1. Zr4PdZn (Cmmm): hybrid DFT (HSE06) heat of formation -0.39 eV/atom
2. CaScS2 (P63/mmc), on the lattice of CaYS2: mBEEF D(E) averaged from about 0.2 eV below to about 0.2 eV above EF 0.528 states/eV per atom
3. TiZnSi (Cmcm): DFT (LDA) D(E) averaged from about 0.2 eV below to about 0.2 eV above EF 0.623 states/eV per atom
4. FeB2 (P6_3/mmc): hybrid DFT (HSE06) cell volume per atom 7.3 Å3/atom [measured: FeB2 (P6/mmm): volume 8.12 Å³/atom (diffraction)]
5. Na4ZnAs2 (R-3m): DFT (r2SCAN) lowest Γ-point phonon frequency excluding acoustic modes (imaginary reported as negative) 39.10 cm^-1
6. CaCu2Se2 (P-3m1): DFT (LDA) cell volume per atom 18.2 Å3/atom
7. Ta2Co3Cu (R-3m): DFT (PBEsol) (remark: without LO-TO splitting) highest phonon wavenumber at q = 0 (without LO–TO splitting) 397 cm^-1
8. HfAuAl (P-6m2): MACE-MPA-0 (machine-learned potential) C44 60.73 GPa, Poisson's ratio νH in the Hill approximation 0.302, polycrystalline P-wave velocity 4.348 km/s, polycrystalline transverse sound velocity 2.317 km/s, Debye temperature from elastic constants 293.0 K
9. MgCd4S2Se3 (R3m): DD-r²SCANH calculated band gap 2.23 eV
10. Ba4SbAs (Cmcm): hybrid DFT (HSE06) polycrystalline P-wave velocity 2.995 km/s, polycrystalline transverse sound velocity 1.732 km/s, Debye temperature from elastic constants 165.7 K
11. Mg2La2Ag3AuGa2 (C2): DFT (r2SCAN) heat of formation -0.41 eV/atom
12. CaLa2SnO6 (R3): r²SCAN+D3(BJ) calculated min. direct gap 4.872 eV
13. Ge7S2Se2Te3 (C2/m): optB88-vdW cell volume per atom 25.1 Å3/atom
14. CdYAuGa (F-43m): DFT (r2SCAN) crystal density 9.477 g/cm³, average nearest-neighbor distance 2.986 Å, unit-cell parameter a 6.896 Å, mean bond length between the Cd site and its 8 nearest neighbours 2.986 Å
15. TaIrCuAl (F-43m): DFT (LDA) heat of formation -0.48 eV/atom
16. BiIn2SbTe6 (Cm), applied [100]–[010] shear of +4.5%: DFT (LDA) (remark: doubtful: the k-mesh, or the interpolation on it, may be too coarse) D(E) averaged from about 0.2 eV below to about 0.2 eV above EF 0.124 states/eV per atom
17. Hf2RhZn (Fm-3m): PBEsol+DMFT largest local d moment surviving at long times in the paramagnet 0.091 Bohr magnetons, highest instantaneous on-site magnetic moment of the d electrons 1.247 Bohr magnetons, quasiparticle mass enhancement 1.037
18. Ca4Sc2Ga4O13 (I-42m): DFT (PBEsol) compression modulus 86 GPa
19. Sr2BiNbO6 (R-3), on the lattice of Ba2BiNbO6: hybrid DFT (HSE06) calculated min. direct gap 3.300 eV
20. MgCdZn2Te2S2 (P2): PET-OMAD-S (machine-learned potential) compression modulus 51 GPa
21. Na8Se3O (Pm-3m): DFT (r2SCAN) CBM effective mass 0.29 m₀
22. CdZnSc4O8 (F-43m): DFT (r2SCAN) CBM effective mass 0.42 m₀
23. MgZnSe2 (P3m1), at 3 GPa: PET-MAD-S 1.6 (machine-learned potential) average lattice thermal conductivity at 300 K 14.79 W/mK, lattice thermal conductivity perpendicular to the c axis at 300 K 15.42 W/mK, c-axis κ_lat at 300 K 13.52 W/mK, orientation-averaged phonon thermal conductivity at 300 K for isotopically pure material 15.78 W/mK
24. ZrVIr (Imma): PET-OMat-S (machine-learned potential) isotropic shear modulus μ (Hill approximation) 67.33 GPa, VRH Young's modulus 180.3 GPa, Poisson's ratio νH in the Hill approximation 0.339, polycrystalline P-wave velocity 4.974 km/s, polycrystalline transverse sound velocity 2.455 km/s, Debye temperature from elastic constants 321.9 K
25. L10 PtMn, biaxial ε∥ = +2.25%, (110) plane: PBEsol+DMFT largest local d moment surviving at long times in the paramagnet 3.967 Bohr magnetons, highest instantaneous on-site magnetic moment of the d electrons 4.066 Bohr magnetons
26. SrLu2O4 (Cmcm): DFT (r2SCAN) crystal density 8.451 g/cm³, average nearest-neighbor distance 2.234 Å, unit-cell parameter a 3.295 Å, b 10.91 Å, lattice parameter c 10.97 Å, mean bond length between the Lu site and its 6 nearest neighbours 2.252 Å
27. CsNa2ScCl6 (R3): DFT (PBEsol) isotropic shear modulus μ (Hill approximation) 6.39 GPa, VRH Young's modulus 16.93 GPa, C11 24.99 GPa, C12 12.01 GPa, C13 10.41 GPa
28. HgMg3Se3Te (P3m1), biaxial ε∥ = -2.4%, (11-20) plane: hybrid DFT (HSE06) ε⊥ (normal to the (11-20) plane) 2.605 %
29. LiHSe (R3m): hybrid DFT (HSE06) calculated band gap 3.11 eV
30. Zn5SSe4 (R3m), biaxial ε∥ = -1.2%, (11-20) plane: GW (G0W0 from PBEsol) calculated band gap 2.48 eV [measured: ZnS0.2Se0.8 (P63mc): band gap 2.84 eV (nanostructure, UV-vis absorption edge)]
31. 2H-MoTe2 (P63/mmc), at 2 GPa: r²SCAN+rVV10 cell volume per atom 24.6 Å3/atom [measured: MoTe2 (P63/mmc) at ambient pressure: volume 24.96 Å³/atom (diffraction)]
32. InGa2BSb4 (Pm), biaxial ε∥ = +2%, (001) plane: DFT (r2SCAN) unit-cell parameter a 7.555 Å, b 4.323 Å, lattice parameter c 7.422 Å, crystal density 5.510 g/cm³, average nearest-neighbor distance 2.524 Å, smallest first-neighbour distance of indium 2.748 Å